Calculations on the (11-20) surface of CdHgS2 [P3m1] (4.2 Å film) with HSE06@PBE yield a calculated Eg of 2.74 eV. Calculations on the (11-20) surface of MgGeN2 [P3m1] (9.6 Å film) with PBE yield an electron affinity χ of 4.01 eV. Calculations on siderite (FeCO3) [R-3c] with PBEsol (remark: doubtful) yield a density of states within about 0.4 eV of the Fermi energy of 0.628 states/eV per atom and a spin polarisation near the Fermi level of -99.97 %. With LAK, we obtain for a two-dimensional structure of ordered Sn₀.₅Ge₀.₅Se₂ a valence band maximum below the vacuum level of 6.06 eV. Calculations on the (0 1 0) face of ordered GeS₀.₂Se₀.₄Te₀.₄ [Cm, no. 8] (6.0 Å thick film) with revTPSS (remark: doubtful: the cell's symmetry or starting geometry may have kept it from a lower structure) yield an electron affinity χ of 4.42 eV. Calculations on a two-dimensional structure of ordered HfTaS₂Te₁.₅Se₀.₅ with PBE yield a ⟨dNN⟩ of 2.593 angstrom, a thickness excluding van der Waals radii of 3.845 angstrom, an a-axis lattice constant of 7.214 angstrom, a b-axis lattice constant of 12.58 angstrom, a mean separation ⟨d⟩ between selenium and its 3 closest neighbors of 2.632 angstrom and a mean separation ⟨d⟩ between tellurium and its 3 closest neighbors of 2.846 angstrom. With LDA, we obtain for millerite (NiS) [R3m, no. 160] a density of states within about 0.4 eV of the Fermi energy of 0.487 states/eV per atom. With vdW-DF-cx, we obtain for the (1 0 0) face of ordered W₀.₅Mo₀.₅ [C2/m, no. 12] (13.3 Å thick film) a work function of 4.37 eV. Calculations on Mg2SnZnO4 [P4/mmm] with MACE-MPA-0 (machine-learned potential) yield an enthalpy of formation of -1.79 eV per atom. With PBEsol, we obtain for Na₆I₅Cl [C2/m, no. 12] an electron band mass of 0.28 m_0. Calculations on TaWS₄ (tantalum tungsten sulfide) [Cm, no. 8] with LDA yield a density of states within about 0.2 eV of the Fermi energy of 0.422 states/eV per atom. Calculations on the (11-20) surface of Mg4SiGe [R-3m] (6.7 Å film) with PBE yield a work function of 4.11 eV. Calculations on a vanadium atom occupying a Ti lattice site (site 1 of 2) in LiTi₃S₆ (lithium titanium sulfide) [P3̄m1, no. 164] (substitution level 1/12) with PBE+D3(BJ) yield a density of states within about 0.4 eV of the Fermi energy of 0.368 states/eV per atom, a spin polarisation near the Fermi level of 14.54 %, a net spin magnetization integrated over the cell of 2.127 μB and a max. atomic spin moment ms of 1.379 μB. With PBEsol, we obtain for a neutral H interstitial in Y3Au2 [P4/mbm] (30-atom cell, Au-rich) an E_form of -0.92 eV. Calculations on the (101̄0) face of In₆PN₅ [P31m, no. 157] (10.9 Å thick film) with MACE-MPA-0 (machine-learned potential) yield a surface energy σ of 1.11 J/m^2. Calculations on the (0 0 1) face of IrO₂ (iridium oxide) [Pa3̄, no. 205] (9.7 Å thick film) with PBE yield a density of states within about 0.2 eV of the Fermi energy of 0.743 states/eV per atom. With HSE06, we obtain for a two-dimensional structure of Cd₂AsBr [R3m, no. 160] (number of layers: 1) (remark: doubtful) a valence band maximum below the vacuum level of 4.87 eV. With PBE, we obtain for ordered Ti₀.₅Zr₀.₅C [P4/mmm, no. 123] a mean atomic volume of 11.7 A^3/atom. With r²SCAN, we obtain for TaVC₂ (tantalum vanadium carbide) [P4/mmm, no. 123] a density of states within about 0.2 eV of the Fermi energy of 0.487 states/eV per atom and a mean carrier speed at the Fermi energy of 5.376 10⁵ m/s. With PBE, we obtain for La2Ni2In [P4/mbm] an a-axis lattice constant of 7.669 angstrom, a unit-cell parameter c of 3.882 angstrom, a ρ of 7.419 g/cm3, a ⟨dNN⟩ of 2.825 angstrom and a separation of the closest pair of atoms of 2.587 angstrom. As measured, it has a = 7.645, c = 3.891 Å (tetragonal Mo2FeB2 type, single crystal, powder XRD). With r²SCAN, we obtain for the Ge_Al defect in ordered Al₀.₂₅In₀.₇₅N [P4̄3m, no. 215] (substitution level 1/4) (remark: doubtful) a substitution energy of 2.87 eV. Calculations on Mg₃ZnS₃O [Amm2, no. 38] with PBEsol yield a static k value of 14.2. Calculations on the Asᵢ⁰ defect in Al₇As₄Sb₃ [R3m, no. 160] (supercell size: 42 atoms, reference: pure elements) with PBE+D3(BJ) (remark: doubtful: it includes the strain energy of another functional's geometry) yield an E_form of 2.69 eV. Calculations on the (101̄0) face of wurtzite MgTe [P6₃mc, no. 186] (8.0 Å thick film) with PET-OMAD-S+D3(BJ) (machine-learned potential) yield a surface energy σ of 0.49 J/m^2. Calculations on the Nb_Ta defect in BaTaS₃ (barium tantalum sulfide) [P6₃/mmc, no. 194] (with 16.7% niobium) with r²SCAN (remark: doubtful) yield a density of states within about 0.4 eV of the Fermi energy of 0.227 states/eV per atom. With PBE, we obtain for the (1 0 0) face of α-CdSO₄ (9.8 Å thick film) an electron affinity χ of 4.58 eV. Calculations on ordered In₀.₄Ga₀.₆P₀.₂As₀.₈ [R3m, no. 160] with r2SCAN+D3(BJ) yield an electron band mass of 0.04 m_0. With SevenNet-0 (machine-learned potential), we obtain for Ti substituting for Ge in rutile GeO2 [P42/mnm] (1 in 8) a substitution energy of -3.88 eV. Calculations on a two-dimensional structure of AsSbSeTe₂ [R3m, no. 160] (3 layers thick) with LDA yield an electron affinity χ of 4.58 eV. Calculations on Ag2GeS3 [Cmc21] with PBEsol+D3(BJ) yield a calculated Eg of 0.56 eV. In the lab, it shows a band gap of 2.04 eV (powder, UV-vis diffuse reflectance). With AM05, we obtain for the (0 1 0) face of Hf₃C₂N [Immm, no. 71] (6.8 Å thick film) a work function of 2.99 eV. Calculations on Mg₂CdO₃ (magnesium cadmium oxide) [P3̄m1, no. 164] with PBE0 yield a calculated direct gap Eg,dir of 4.311 eV.